Computed values

In experiments on TaN (P-62m), the volume is 11.34 Å³/atom (diffraction). Calculations on ε-TaN in #189 with DFT (LDA) yield a volume of 11 Å3/atom. With DFT (PBEsol), we obtain for Sc2Fe in I4/mcm a volume of 18 Å3/atom. With DFT (PBE), we obtain for L1₁-ordered PtCu (at a pressure of 5 GPa) a volume of 14 Å3/atom. Calculations on TaW2 in #139 with r2SCAN+rVV10 yield a volume of 16 Å3/atom. With DFT (PBEsol), we obtain for zinc-blende AlP (ε_[111] = +2%, uniaxial) a volume of 21 Å3/atom. As measured, Al2Ti (Cmmm) has a volume of 16.09 Å³/atom (diffraction). With PET-OMat-S (machine-learned potential), we obtain for Al2Ti in #71 a volume of 16 Å3/atom. Measurements on unstrained BP (F-43m) find a volume of 11.68 Å³/atom (diffraction). Calculations on zinc-blende BP in F-43m (-1.5% biaxial strain in the (111) plane) with DFT (PBEsol) yield a volume of 11 Å3/atom. In the lab, VH2 (Fm-3m) shows a volume of 6.49 Å³/atom (diffraction). With DFT (LDA), we obtain for gamma-VH2 in Fm-3m a volume of 6 Å3/atom. Calculations on SnGe in P63mc with DFT (r2SCAN) yield a volume of 29 Å3/atom. With DFT (r2SCAN), we obtain for B2 CoAl in Pm-3m (-1% uniaxial strain along [001]) a volume of 11 Å3/atom. Calculations on LiBC in #194 (at a pressure of 12 GPa) with PW91 yield a volume of 7 Å3/atom. Experiment gives MgO (Fm-3m) a volume of 9.44 Å³/atom (diffraction). Calculations on B4 MgO with DFT (PBEsol) yield a volume of 12 Å3/atom. As measured, Mg2SiO4 (Fd-3m) has a volume of 9.36 Å³/atom (diffraction). Calculations on Mg2SiO4 in #227 with PET-OMat-S (machine-learned potential) yield a volume of 10 Å3/atom. Experiment gives CaAuSb (P63/mmc) a volume of 23.85 Å³/atom (diffraction). Calculations on CaAuSb in F-43m with DFT (PBEsol) yield a volume of 25 Å3/atom. With PET-OMAD-S (machine-learned potential), we obtain for TaWSi4 in #123 a volume of 14 Å3/atom. When ScP (Fm-3m) is measured, the volume is 18.74 Å³/atom (diffraction). Calculations on rock-salt ScP in Fm-3m with DFT (r2SCAN) yield a volume of 19 Å3/atom. With EAM (force field), we obtain for TiWCo6 in #187 a volume of 12 Å3/atom. When unstrained ZnO (P63mc) is measured, the volume is 11.90 Å³/atom (298 K, diffraction). With PET-MAD-S 1.6+D3(BJ) (machine-learned potential), we obtain for B3 ZnO (ε_[001] = -1%, uniaxial) a volume of 12 Å3/atom. When Cu (Fm-3m) at ambient pressure is measured, the volume is 11.49 Å³/atom (180 K, diffraction). Calculations on fcc Cu (at a pressure of 4.5 GPa) with GFN1-xTB (tight binding) yield a volume of 13 Å3/atom. As measured, PbMoO4 (I41/a) has a volume of 14.90 Å³/atom (diffraction). With PET-OMAD-S (machine-learned potential), we obtain for scheelite-type PbMoO4 a volume of 15 Å3/atom. Experiment gives unstrained CaS (Fm-3m) a volume of 23.03 Å³/atom (diffraction). With MACE-MPA-0+D3(BJ) (machine-learned potential), we obtain for rock-salt CaS in Fm-3m (-2% uniaxial strain along [001]) a volume of 22 Å3/atom. In the lab, K (Im-3m) shows a volume of 75.62 Å³/atom (diffraction). Calculations on K in #225 with DFT (r2SCAN) yield a volume of 77 Å3/atom. Calculations on MoSi3C4 in #156 with GFN1-xTB (tight binding) yield a volume of 12 Å3/atom. With DFT (PBE), we obtain for HfTi2C3 in #164 a volume of 11 Å3/atom.